{"formula": "ZnBeScAlO5", "sg": "Pbam", "xc": "TASK", "theoretical TASK lowest direct band gap minus fundamental band gap [eV]": 0.00}
{"formula": "TlErZnS3", "sg": "Cmcm", "xc": "r2SCAN+rVV10", "E_form [eV atom⁻¹]": -1.44}
{"formula": "Ni2GaSi3", "sg": "C2221", "xc": "r2SCAN meta-GGA", "net spin moment [Bohr magnetons per atom]": 0.00}
{"formula": "cadmium aluminum oxide", "sg": "Pnma", "xc": "r2SCAN meta-GGA", "E_form [eV atom⁻¹]": -2.68, "lab value": "CdAl2O4 (Fd-3m): formation enthalpy -1917 kJ/mol (298 K, Kubaschewski's thermochemical tables)"}